Q: What does EAM (force field) give for B2 AlNi in Pm-3m?
A: The mean atomic volume is 11 Å³ per atom.
When it is measured, the volume is 11.96 Å³/atom (diffraction).

Q: What does vdW-DF-cx give for a (010) slab of VWSi4 in Cmmm (15.6 Å film)?
A: The WF is 4.4 eV.

Q: What does r²SCAN give for the Zr(Ti) defect (next to 4 C and 2 N) in Ti2CN in P4/mmm (1 in 16)?
A: The DOS within ~0.4 eV of E_F is 0.292 states/eV per atom.

Q: What does LDA give for ordered Hf0.5Zr0.5Si0.5Ge0.5 in Pmn21?
A: The DOS within ~0.4 eV of E_F is 0.286 states/eV per atom.